Compound	Symmetry	Case	Method	Remark	Average volume per atom [Å³/atom]	experiment
Hf$_{2}$IrAl$_{5}$	C2/m, no. 12	-	HSE03	-	17.0	-
Cd$_{4}$SSe$_{2}$Te	Amm2, no. 38	-	PET-OMAD-S (machine-learned potential)	-	28.7	-
C6H6S6	P21/c	at 4.5 GPa	rVV10	-	11.4	C6H6S6 (P21/c) at ambient pressure: volume = 14.51 Å³/atom (293 K, diffraction)
WMo$_{2}$S$_{2}$Te$_{4}$	P3m1, no. 156	-1% [11-20] uniaxial strain	vdW-DF2	-	26.4	-
FePd3B4	Pmm2	spins parallel	DFT-PBEsol	-	9.5	-
YTaN2O	P4mm	-	LAK	-	14.5	-
niobium disulphide (NbS$_{2}$)	P6$_{3}$/mmc, no. 194	-1% [11-20] uniaxial strain	r2SCAN+D3(BJ)	-	19.0	-
LiSeAsTe	Cm	-	DFT-r2SCAN	-	24.5	-
silver bismuth telluride (AgBiTe$_{2}$)	R3m, no. 160	-	PET-MAD-S 1.6 (machine-learned potential)	-	37.5	AgBiTe2 (P-3m1): volume = 29.89 Å³/atom (diffraction)
TlCrO$_{2}$Cl$_{2}$	Pmm2, no. 25	spin-paired calculation	rVV10	-	19.1	-
VPdGa	P6$_{3}$/mmc, no. 194	-	rMS-RPBEl	not the ground state; doubtful	14.2	-
Al$_{3}$Mo$_{5}$	Imm2, no. 44	-	BEEF-vdW	-	15.5	-
zinc sulphide (ZnS)	P4$_{2}$/mnm, no. 136	-	DFT-r2SCAN	-	20.4	ZnS (4-layer polytype, P63mc): volume = 19.81 Å³/atom (diffraction)
YSc$_{2}$AlN$_{4}$	C2/m, no. 12	-	MACE-MPA-0 (machine-learned potential)	-	11.6	-
Ta$_{5}$Mn$_{4}$Co	P4/mmm, no. 123	-	DFT-PBEsol	-	13.9	-
indium(I) iodide (InI)	Fm-3m, no. 225	-	DFT-r2SCAN	-	42.4	InI (Cmcm): volume = 37.35 Å³/atom (diffraction)